Computed values

With DFT-PBE, we obtain for the neutral V_{Zn} defect in Pd₃Zn (P6₃/mmc, No. 194) (24-atom cell) an average outward displacement of the defect's nearest neighbors of -0.008 Å and a maximum atomic displacement in the host lattice of 0.019 Å.

Calculations on Mg3La (Fm-3m) with DFT-PBEsol yield a mean atomic volume of 25.6 Å3/atom. Measurements on Mg3La (Fm-3m) find a volume of 26.29 Å³/atom (diffraction).

With DFT-PBE, we obtain for the (100) surface of GaAl4P5 (I-4m2) (7.8 Å film) an electron affinity (EA) of 4.29 eV.

With GLLB-SC, we obtain for Ge₃I₈Sn (R3̄m, No. 166) an effective mass of electrons of 0.36 m₀.

With DFT-PBEsol, we obtain for the Al_{In} defect in Ga₂InN₃ (Cmc2₁, No. 36) (1 in 4) a unit-cell edge length a of 3.255 Å, a lattice constant b of 16.99 Å, a c-axis lattice parameter of 5.305 Å, an average distance from the impurity site to the 4 nearest atoms of 1.933 Å and a per-atom volume change ΔV/V_0 of -3.055 %.

With DFT-PBEsol, we obtain for C54-titanium disilicide a unit-cell edge length a of 4.764 Å, a lattice constant b of 8.187 Å, a c-axis lattice parameter of 8.518 Å, a theoretical density of 4.160 g/cm^3, an avg. NN distance r_NN of 2.527 Å and a minimum distance between any two atoms of 2.520 Å. Measurements on TiSi2 (Fddd) find a = 4.8, b = 8.27, c = 8.55 Å (quoted from Rosenkranz and Frommeyer, on the paper's own axes) and a density of 4.04 g/cm³ (C54).

With DFT (LDA), we obtain for a 2D form of HfNbSe₄ (P2/m, No. 10) (1 layer) a WF of 5.17 eV.

Calculations on CuAg3In3Sn (Pmm2) with PET-OMat-S (machine-learned potential) yield a mean atomic volume of 21.1 Å3/atom.

Calculations on the neutral Ptᵢ defect in Pt₂Te₃ (C2/m, No. 12) (30-atom cell, Pt-rich) with DFT-PBEsol (remark: doubtful: it includes the strain energy of another functional's geometry) yield an E_form of 1.34 eV.

With DFT-PBEsol, we obtain for Ba2N (R-3m) (remark: doubtful) a ΔH_f of -0.48 eV per atom.

Calculations on the neutral Nᵢ defect in Hf₃N₅Zr₂ (C2/m, No. 12) (30-atom cell, from the pure elements) with DFT-r2SCAN (remark: doubtful) yield an E_form of 2.39 eV.

Calculations on Al₂AsSb(112̄0) (R3m, No. 160) (12.6 Å film) with DFT-PBEsol yield a surface energy per unit area of 0.63 J m-2.